Computed values

formula, symmetry, case, measured, theory, remark, result
chalcopyrite AlAgSe₂, -, uniaxial [001] strain of +0.5%, "unstrained AlAgSe2 (chalcopyrite, I-42d): band gap = 2.55 eV", HSE03, -, computed Eg (direct) 2.119 eV; median optical transition energy E_med 6.263 eV
As₄S₃, "R3̄m, no. 166", -, -, HSE06+D3(BJ), -, computed Eg (direct) 0.305 eV
C7H5Cl2NO2, P-1, -, -, HSE06+D3(BJ), -, computed Eg (direct) 3.850 eV
ordered W₀.₅Mo₀.₅S₂, "Cmm2, no. 35", -, "W0.5Mo0.5S2 (alloy, P63/mmc): smallest direct gap = 1.85 eV (photoluminescence)", rev-vdW-DF2, -, computed Eg (direct) 1.623 eV
MgSc2GeO6, R3, on the lattice of MgSc2HfO6, -, MS0, -, computed Eg (direct) 4.245 eV
Au2GeSe3, Cmc21, +0.75% biaxial strain in the (100) plane, -, r2SCAN+D3(BJ), -, computed Eg (direct) 1.345 eV
hexagonal NiSrO₃, -, -, -, M11, -, computed Eg (direct) 8.288 eV
C16H12N2O8PtS4, P-1, at 8 GPa, -, HISS+SOC, -, computed Eg (direct) 2.256 eV
C2I6Se, P21/m, at 3 GPa, -, B3LYP, doubtful, computed Eg (direct) 0.930 eV
ScTaO4, P21, +1.5% shear strain between [100] and [010], -, HSE06, -, computed Eg (direct) 4.698 eV
Ba2HfOS3, Immm, +0.5% biaxial strain in the (001) plane, -, revTPSS, -, computed Eg (direct) 1.741 eV
SiC, "P3m1, no. 156", "+2% strain along [11̄00], no Poisson relaxation", "unstrained SiC (cubic, F-43m): smallest direct gap = 6.0 eV (300 K)", PBEsol, -, computed Eg (direct) 2.666 eV
TlKO, "C2/m, no. 12", -, -, evGW@r2SCAN, -, computed Eg (direct) 3.073 eV
BeMgLi₂N₂, "R3m, no. 160", -, -, HSEsol, -, computed Eg (direct) 4.158 eV; hole effective mass (harmonic mean over directions) 0.737 m_0
Cs2BaSrTe2F2, P4mm, at 1.5 GPa, -, evGW0@PBEsol, -, computed Eg (direct) 2.543 eV
cristobalite-type GeO₂, "P4₁2₁2, no. 92", "+2.4% shear, axes [100] and [001]", "unstrained GeO2 (rutile, P42/mnm): band gap = 4.68 eV", DD-PBE0, -, computed Eg (direct) 7.489 eV
COSe, "R3m, no. 160", with the lattice vectors of COS, -, WC, -, computed Eg (direct) 3.914 eV
MgCd2Zn4Te7, R3m, at 4 GPa, -, HSE06, -, computed Eg (direct) 2.037 eV
Ta₇YO₁₉, "P6̄c2, no. 188", -, -, CAM-B3LYP, -, computed Eg (direct) 7.920 eV
NaBiHf2O6, C2/m, -, -, PBEsol, -, computed Eg (direct) 3.305 eV
CdPbSSe, R3m, -, -, HSE06, -, computed Eg (direct) 1.522 eV
PbLa₂SrO₆, "R3̄, no. 148", -, -, HSE06, -, computed Eg (direct) 4.516 eV; median optical transition energy E_med 9.598 eV
BaF2, P63/mmc, at 4 GPa, BaF2 (Fm-3m) at ambient pressure: smallest direct gap = 11.0 eV (far-UV reflectance), TPSSh, -, computed Eg (direct) 7.309 eV; median optical transition energy E_med 14.49 eV
Ge₆SSe₄Te, "Cm, no. 8", P = 1.5 GPa, -, HSE06, -, computed Eg (direct) 0.566 eV
InAl4BN6, Cm, -, -, MN15, -, computed Eg (direct) 5.498 eV; median optical transition energy E_med 11.70 eV
ordered HfSe₁.₂₅S₀.₇₅, "Pm, no. 6", -, -, HSE06+D3(BJ), -, computed Eg (direct) 1.081 eV
GaIn₂BN₄, "Amm2, no. 38", -, -, LAK, -, computed Eg (direct) 0.882 eV
Pb₂Cd₂SSe₂Te, "Amm2, no. 38", -, -, HSE06, -, computed Eg (direct) 1.605 eV
C₁₄H₁₀N₂, "P2₁/c, no. 14", -, -, HSE06+D3(BJ), -, computed Eg (direct) 3.427 eV
NaHCl₂, "Pnnm, no. 58", -, -, GW (G0W0@PBEsol), -, computed Eg (direct) 8.289 eV
MgSr₂H₆, "P3̄m1, no. 164", -, -, r2SCAN, -, computed Eg (direct) 3.732 eV
GaAs₅Se₆Te₃, "P3m1, no. 156", -, -, HSE06+D3, -, computed Eg (direct) 0.787 eV